We ran BEEF-vdW on the (001) surface of PdAu3Sn6 (P21/c) (14.4 Å slab) and found that its mean density of states in a window of roughly ±0.2 eV centred on EF is 0.423 states/eV per atom.

We ran HSE06 on a (100) film of Mg2ScSn3 (~9 Å thick ({110} of the parent tetragonal lattice), outermost Mg replaced by Cd) (remark: doubtful) and found that its mean density of states in a window of roughly ±0.2 eV centred on EF is 0.518 states/eV per atom.

When the (110) surface of WCr8 (I4/mmm) (12.1 Å film) is calculated with PBEsol, the mean density of states in a window of roughly ±0.2 eV centred on EF is 0.944 states/eV per atom.

When the (110) surface of Zr5TaZn4 (P4/mmm) (9.4 Å slab) is calculated with BEEF-vdW, the mean density of states in a window of roughly ±0.2 eV centred on EF is 1.050 states/eV per atom.

When the (101) surface of UBiTe (P4/nmm) (7.8 Å slab) is calculated with r2SCAN, the mean density of states in a window of roughly ±0.2 eV centred on EF is 0.628 states/eV per atom, the near-EF spin polarization is 68.34 % and the largest single-site spin moment (m_max) is 2.815 Bohr magnetons.

We ran HSE06 on the (11-20) surface of Sc3C (R-3m) (4.9 Å slab) and found that its mean density of states in a window of roughly ±0.2 eV centred on EF is 0.693 states/eV per atom.

When the (100) surface of CaCuPtGe2 (I-4m2) (4.2 Å film) is calculated with r2SCAN, the mean density of states in a window of roughly ±0.2 eV centred on EF is 0.416 states/eV per atom.

We ran HSEsol on the (110) surface of CuTeSe (P213) (8.9 Å slab) and found that its mean density of states in a window of roughly ±0.2 eV centred on EF is 0.370 states/eV per atom.

We ran SCAN+rVV10 on the (100) surface of HfTi3P2 (I4mm) (3.6 Å film) and found that its mean density of states in a window of roughly ±0.2 eV centred on EF is 1.169 states/eV per atom.

When a (11-20) film of Mg2InN (about 8 Å thick (on the ordered crystal's own axes), with Sc for the outermost In) is calculated with r2SCAN (remark: doubtful), the mean density of states in a window of roughly ±0.2 eV centred on EF is 0.306 states/eV per atom.

We ran r²SCAN+D3(BJ)-ATM on the (101) surface of Mg2TiAu3 (P4/mmm) (6.0 Å film) (remark: doubtful) and found that its mean density of states in a window of roughly ±0.2 eV centred on EF is 0.545 states/eV per atom and its near-EF spin polarization is 16.23 %.

We ran HSE06 on Ta8Mo (I4/mmm) and found that its mean density of states in a window of roughly ±0.2 eV centred on EF is 0.984 states/eV per atom.

We ran HSE06 on the (10-10) surface of Pd2AuCuSn4 (P-3m1) (10.7 Å slab) and found that its mean density of states in a window of roughly ±0.2 eV centred on EF is 0.411 states/eV per atom.

When the (110) surface of cubic Rb3Bi (Fm-3m) (15.8 Å film) is calculated with PBEsol+D3(BJ), the mean density of states in a window of roughly ±0.2 eV centred on EF is 0.796 states/eV per atom.

We ran HSE06 on the (001) surface of RhCo2 (P4/nmm) (10.4 Å slab) and found that its mean density of states in a window of roughly ±0.2 eV centred on EF is 0.551 states/eV per atom, its near-EF spin polarization is -56.50 % and its largest single-site spin moment (m_max) is 2.164 Bohr magnetons.

When Sc2BiO2 (I4/mmm) is calculated with r2SCAN, the mean density of states in a window of roughly ±0.2 eV centred on EF is 0.110 states/eV per atom.

When the (110) surface of Hf2MnRh (P4/mmm) (8.9 Å slab) is calculated with optB88-vdW, the mean density of states in a window of roughly ±0.2 eV centred on EF is 0.771 states/eV per atom, the near-EF spin polarization is -50.71 % and the largest single-site spin moment (m_max) is 2.165 Bohr magnetons.

We ran PBEsol on a (100) film of ZrNb2C2 (about 10 Å thick (on the ordered crystal's own axes), with Si for the outermost C) and found that its mean density of states in a window of roughly ±0.2 eV centred on EF is 0.641 states/eV per atom.

When the (001) surface of RuNbO4 (P-421m) (11.5 Å slab) is calculated with SCAN+rVV10, the mean density of states in a window of roughly ±0.2 eV centred on EF is 0.354 states/eV per atom.

When the (010) surface of PtCu2Al (C2/m) (4.2 Å slab) is calculated with LDA, the mean density of states in a window of roughly ±0.2 eV centred on EF is 0.632 states/eV per atom.

When the (100) surface of PtSi (platinum silicide) (I4/mcm) (8.2 Å slab) is calculated with HSE06, the mean density of states in a window of roughly ±0.2 eV centred on EF is 0.272 states/eV per atom.

We ran r2SCAN on LaScPt2Ge2 (P-3m1) and found that its mean density of states in a window of roughly ±0.2 eV centred on EF is 0.329 states/eV per atom.

We ran HSE06 on the (010) surface of Fe3PdNi6 (P21/m) (8.1 Å slab) and found that its mean density of states in a window of roughly ±0.2 eV centred on EF is 0.243 states/eV per atom, its near-EF spin polarization is -4.16 % and its largest single-site spin moment (m_max) is 3.423 Bohr magnetons.

We ran HSE06 on a (0001) film of Co (cobalt) (~15 Å thick, outermost Co replaced by Fe) and found that its mean density of states in a window of roughly ±0.2 eV centred on EF is 0.237 states/eV per atom, its near-EF spin polarization is -13.69 % and its largest single-site spin moment (m_max) is 3.352 Bohr magnetons.

When HfTiNi2 (P21/m) is calculated with r²SCAN+rVV10, the mean density of states in a window of roughly ±0.2 eV centred on EF is 0.604 states/eV per atom.

When NpAs (neptunium arsenide) (Fm-3m) is calculated with optPBE-vdW, the mean density of states in a window of roughly ±0.2 eV centred on EF is 3.276 states/eV per atom, the average band velocity magnitude at EF is 0.673 10⁵ m/s, the near-EF spin polarization is 94.29 % and the largest single-site spin moment (m_max) is 3.729 Bohr magnetons. Measurements on it find an ordered moment of 2.5 μB (for Np).

We ran r2SCAN on Co6PdNi (P3m1) and found that its mean density of states in a window of roughly ±0.2 eV centred on EF is 0.790 states/eV per atom, its near-EF spin polarization is -65.33 % and its largest single-site spin moment (m_max) is 2.037 Bohr magnetons.

When a sheet of TiSnSSe3 (Cm) (2L) is calculated with optB88-vdW, the mean density of states in a window of roughly ±0.2 eV centred on EF is 0.263 states/eV per atom.

We ran LDA on the (11-20) surface of Ti4CuGaN2 (P-6m2) (5.9 Å slab) and found that its mean density of states in a window of roughly ±0.2 eV centred on EF is 0.735 states/eV per atom.

We ran LDA on the (110) surface of ZrTiCu (I4mm) (8.6 Å slab) and found that its mean density of states in a window of roughly ±0.2 eV centred on EF is 1.378 states/eV per atom.

We ran MS0 on the (110) surface of In2GeSTe2 (I4mm) (11.8 Å film) (remark: doubtful) and found that its mean density of states in a window of roughly ±0.2 eV centred on EF is 0.286 states/eV per atom.

When the (010) surface of VRh2 (Pnma) (8.1 Å slab) is calculated with r2SCAN, the mean density of states in a window of roughly ±0.2 eV centred on EF is 0.882 states/eV per atom.